La2WO6 (No. 31), -2.25% (001) biaxial strain
functional: r2SCAN
cell length a: 16.21 Å
cell parameter along the b axis: 8.689 Å
c lattice constant: 5.651 Å
theoretical density: 6.982 g/cc
avg. NN distance r_NN: 2.013 Å
smallest first-neighbour distance of oxygen: 1.773 Å
measured: La2WO6 (Pmn21): a = 16.555, b = 8.886, c = 5.521 Å (298 K, diffraction, on the paper's own axes)

IrTe6Br3 (No. 167)
functional: r²SCAN+rVV10
cell length a: 14.79 Å
c lattice constant: 9.845 Å
theoretical density: 6.396 g/cc
avg. NN distance r_NN: 2.755 Å
smallest first-neighbour distance of iridium: 2.679 Å
d_max from Ir to its first coordination shell: 2.679 Å
measured: a = 14.624, c = 9.848 Å (X-ray cell quoted from ICSD 423673)

C13H6S12 (No. 2)
functional: rVV10
cell length a: 6.361 Å
cell parameter along the b axis: 9.058 Å
c lattice constant: 17.30 Å
theoretical density: 1.959 g/cc
avg. NN distance r_NN: 1.438 Å

BaPdPb3 (No. 107)
functional: r2SCAN
cell length a: 5.093 Å
c lattice constant: 11.59 Å
theoretical density: 9.560 g/cc
avg. NN distance r_NN: 2.943 Å

In4N2AsSb (P-4m2)
functional: r2SCAN
cell length a: 3.943 Å
c lattice constant: 11.66 Å
theoretical density: 6.264 g/cc
avg. NN distance r_NN: 2.359 Å
smallest first-neighbour distance of arsenic: 2.575 Å
d_max from As to its first coordination shell: 2.575 Å

ordered GeSe0.75Te0.25 (No. 6), +0.8% [010] uniaxial strain
functional: r²SCAN+rVV10
cell length a: 4.548 Å
cell parameter along the b axis: 3.920 Å
c lattice constant: 11.15 Å
theoretical density: 5.471 g/cc
avg. NN distance r_NN: 2.572 Å
smallest first-neighbour distance of selenium: 2.534 Å

C6H6BIO2 (No. 2), pressurized to 0.5 GPa
functional: HSE06+D3
cell length a: 4.813 Å
cell parameter along the b axis: 7.098 Å
c lattice constant: 10.88 Å
theoretical density: 2.232 g/cc
avg. NN distance r_NN: 1.177 Å
smallest first-neighbour distance of boron: 1.363 Å
measured: C6H6BIO2 (P-1): a = 4.913, b = 7.259, c = 11.19 Å (single crystal, 193 K, single-crystal X-ray diffraction, on the paper's own axes)

Pt5NiGe3 (No. 38), pressurized to 3 GPa
functional: r2SCAN
cell length a: 3.554 Å
cell parameter along the b axis: 11.46 Å
c lattice constant: 6.501 Å
theoretical density: 15.70 g/cc
avg. NN distance r_NN: 2.444 Å
smallest first-neighbour distance of germanium: 2.373 Å